Q: What does PET-OMat-S+D3(BJ) (machine-learned potential) give for ZrPtS4 [C2/m] (-0.75% biaxial strain in the (100) plane)?
A: The energy relative to the unstrained cell is 1.010 meV/atom and the mean in-plane stress, positive in tension is -1.120 GPa.

Task: estimate the GGA-PBE result for GaVC2 [P3m1].
Answer: calculated smallest direct gap 1.210 eV

Task: estimate the GGA-PBEsol result for a sheet of Ga2In4SSe5.
Answer: lattice constant a 3.877 Å, lattice constant b 20.18 Å, mean distance to the nearest neighbour 2.509 Å, height between the outermost atoms 5.337 Å, shortest distance from In to its first shell of neighbours 2.531 Å and longest distance from In to its first shell of neighbours 2.761 Å

Task: estimate the MACE-MPA-0 (machine-learned potential) result for CrTa [Cmmm, no. 65] (on the lattice of GaTa) (remark: without LO-TO splitting).
Answer: highest zone-center phonon 135 cm⁻¹

Q: What does r²SCAN give for Ba2O9SrZr3 [Amm2, no. 38] (remark: doubtful)?
A: The hole mass (harmonic mean over directions) is 1.310 m_e.

Task: estimate the GGA-PBEsol result for ordered Sc0.75In0.25N [C2/m, no. 12] (remark: without LO-TO splitting).
Answer: highest zone-center phonon 612 cm⁻¹

Task: estimate the MACE-MPA-0 (machine-learned potential) result for MgO3Zn2 [C2/m, no. 12] (-1.5% biaxial strain in the (001) plane).
Answer: volume 10 Å³ per atom

Task: estimate the LDA result for AlBi2O6Ti [I4/m, no. 87] (at 3 GPa).
Answer: volume 11 Å³ per atom

Q: What does GGA-PBE give for Mn2Ni4HgGe [R-3m]?
A: The calculated band gap is 0.0 eV.

Q: What does GGA-PBE give for AlGa4N6Y [Cm, no. 8]?
A: The transverse speed of sound in a polycrystal is 3.828 km/s and the elastic Debye temperature is 547.9 K.

Task: estimate the r²SCAN result for TmNiSb [F-43m].
Answer: volume 21 Å³ per atom
Experiment gives it a volume of 20.26 Å³/atom (diffraction).

Q: What does optB88-vdW give for Sn4ZrSe10 [P-3m1]?
A: The formation energy is -0.5 eV per atom.